A (0 1 0)-oriented surface of Na₂PtS₂ (sodium platinum sulfide) (Immm) (13.2 Å thin film) was studied in HISS+SOC, where its ionization potential (IP) equals 5.77 eV.
Within PBEsol, a (11-20) film of IrRhZn₄Si₂ (iridium rhodium zinc silicide) (~8 Å thick) is found to have an electronic density of states near the Fermi level (within about 0.2 eV) of 0.308 states/eV per atom.
Within HSE06, a neutral Ar interstitial in Li3ClI2 (Imm2) (30-atom cell) is found to have a maximum host-atom displacement of 1.724 Å.
A sheet of TiSn₄Se₁₀ (titanium tin selenide) (C2/m) (layer number N = 1) was studied in r2SCAN, where its ionization potential (IP) equals 6.05 eV.
Within LDA, Ti substituting for Mo in MoNi5 (F-43m) (1 in 4) (remark: doubtful: it includes the strain energy of another functional's geometry) is found to have an energy of substitution of -1.70 eV.
Within HSE06+D3, a sheet of ZrSe2I2 (C2/m) (2 layers) is found to have an average nearest-neighbor distance of 2.649 Å, a geometric thickness (center to center of the outermost atoms) of 11.46 Å and a mean interlayer distance of 7.202 Å.
A Hf atom occupying a Ca lattice site in intermetallic CaIn₃ (P6₃/mmc) (1 out of 6) was studied in OFR2, where its electronic density of states near the Fermi level (within about 0.4 eV) equals 0.481 states/eV per atom.
Within PBEsol, intermetallic Nb₈Mo₆FeNi (Fmmm) is found to have a calculated density of 9.452 g/cc, an average nearest-neighbor distance of 2.691 Å, a lattice constant a of 6.369 Å, a b-axis length of 8.913 Å, a lattice constant c of 17.75 Å and a mean interatomic distance between iron and its 8 nearest neighbouring atoms of 2.705 Å.
Within OFR2, a Mn atom occupying a vanadium lattice site in Cs₂KVCl₆ (cesium potassium vanadium chloride) (Fm3̄m) (1 out of 4) (remark: doubtful: the average over energy may be far from the value at the Fermi level itself, and can even change the other way) is found to have an electronic density of states near the Fermi level (within about 0.4 eV) of 0.354 states/eV per atom.
Within HISS, the (001) surface of Ta6RhPt5 (Immm) (11.8 Å film) is found to have an electronic density of states near the Fermi level (within about 0.2 eV) of 0.629 states/eV per atom.
Within LDA, a Mg atom occupying a Li lattice site in LiNb₃O₈ (lithium niobium oxide) (Cm) (1 out of 4) (remark: doubtful) is found to have a M_tot per cell of 0.012 Bohr magnetons and a maximum local spin moment of 0.003 Bohr magnetons.
Within Stillinger-Weber (force field), Cd₂Hg₂SSe₃ (P3m1) is found to have a softest optical mode frequency at q = 0 (negative if unstable) of 37.27 cm-1.
Within r2SCAN, MgHg2S3 (Imm2) is found to have a lattice constant a of 4.143 Å, a b-axis length of 12.37 Å and a lattice constant c of 5.811 Å.
intermetallic WPd₄ (I4/m) was studied in PBEsol, where its average volume per atom equals 14.5 Å^3/atom.
Within HSE06, a Ta atom occupying a Ti lattice site in intermetallic Ti₃Pd (Pm3̄n) (1 out of 24) is found to have an electronic density of states near the Fermi level (within about 0.4 eV) of 0.838 states/eV per atom.
As measured, As2O3 (P21/c) has a volume of 16.25 Å³/atom (100 K, diffraction). Within PET-MAD-S 1.6+D3(BJ) (machine-learned potential), As2O3 (C2) is found to have an average volume per atom of 16.7 Å^3/atom.